DFT results

Compound	Space group	System	experiment	Functional	Remark	Result
Zr3CN2	P-1	neutral N interstitial, 24-atom cell, from the pure elements	-	DFT (r2SCAN)	doubtful: it includes the strain energy of another functional's geometry	defect formation enthalpy ΔHf 2.33 eV
AlBN2	Amm2, no. 38	-	-	HSE06@PBE	-	calculated electronic band gap 4.34 eV
Al5P3As2	Imm2, no. 44	-	-	MACE-MPA-0 (machine-learned potential)	-	formation energy -0.57 eV per atom
CdNaSb	Pnma, no. 62	neutral Cd-on-Na antisite, 24-atom cell, μi = μi(pure element)	-	vdW-DF-C09	doubtful: it includes the strain energy of another functional's geometry	defect formation enthalpy ΔHf 1.60 eV
SbNbSe4	P2/m, no. 10	nanosheet, 3 layers thick	-	PBE+D3(BJ)	-	vacuum work function 5.28 eV
B20-type RhGe	-	-	RhGe (Pnma): formation enthalpy = -110 kJ/mol (by direct synthesis calorimetry)	DFT (r2SCAN)	-	formation energy -0.49 eV per atom
Si2CGe	Cm, no. 8	-	-	DFT (PBE)	-	lattice parameter a 11.52 angstrom; lattice constant b 3.448 angstrom; c-axis length 6.240 angstrom; crystallographic density Dx 3.827 g cm⁻³; average distance from each atom to its closest neighbor 2.042 angstrom; conventional unit cell angle β 99.57 degrees
PbSiAs2	R3m, no. 160	-	-	PBE+D3(BJ)	-	lowest q = 0 optical phonon frequency ν_opt (minus sign if imaginary) 29.98 cm^-1
BaSrRuO4	I4mm	-	-	DFT (PBEsol)	-	cell volume per atom 14.1 Å³/atom
ScN	I4/mmm	neutral N vacancy, under -3% of biaxial strain in the (001) plane, 32-atom cell	-	DFT (PBE)	-	mean outward relaxation of the nearest neighbours around the defect 0.062 angstrom; max. displacement of host atoms 0.086 angstrom
TiSe2	-	neutral Se vacancy in a sheet, 36-site supercell	-	DFT (PBEsol)	-	z_max − z_min of the atomic positions 3.298 angstrom; mean outward relaxation of the nearest neighbours around the defect 0.374 angstrom; max. displacement of host atoms 0.375 angstrom
Cr2NbTa3N6	P3, no. 143	-	-	DFT (PBE)	doubtful: it includes the strain energy of another functional's geometry	energy of mixing ΔE_mix (reference states: TaNbN2 and TaCrN2, both in space group P-6) -2.622 meV atom⁻¹
Al2SeS	P-6m2, no. 187	neutral S-on-Al antisite (next to 1 Al and 3 Se), 72-site supercell	-	PBE+D3	doubtful: the moment doesn't fit the electron count, so bands are partly filled on this k-mesh	total spin magnetic moment of the cell 0.725 Bohr magnetons; largest atomic spin magnetic moment 0.189 Bohr magnetons
γ-InSe	R3m	sheet, 3 layers	InSe (R3m): band gap = 1.62 eV (nanostructure, 4 layers, 300 K, Photoluminescence)	HSE06@PBE	-	calculated electronic band gap 1.45 eV
Sn2Si2Ge3C (010)	Cm, no. 8	d_slab = 7.8 Å	-	DFT (r2SCAN)	doubtful: it includes the strain energy of another functional's geometry	surface energy σ 0.57 J/m2
AlHf3C	Cmcm, no. 63	-	-	DFT (PBEsol)	-	transverse acoustic velocity vT in polycrystalline form 3.038 km/s; ΘD (elastic) 389.3 K